Computed values

* lutetium(III) selenide (R-3c, No. 167): HSE12 volume 27 Å³ per atom
* ZrHf2SSe5 (P3m1): rVV10 volume 25 Å³ per atom
* Li3H3I2ClBr3 (Cm, No. 8), -0.5% biaxial strain in the (001) plane: DFT (PBEsol) volume 24 Å³ per atom
* bismuth oxyselenide (I4/mmm, No. 139), +2% biaxial strain in the (100) plane: PET-OMat-S (machine-learned potential) volume 20 Å³ per atom [lab value: unstrained Bi2O2Se (I4/mmm): volume = 18.49 Å³/atom (diffraction)]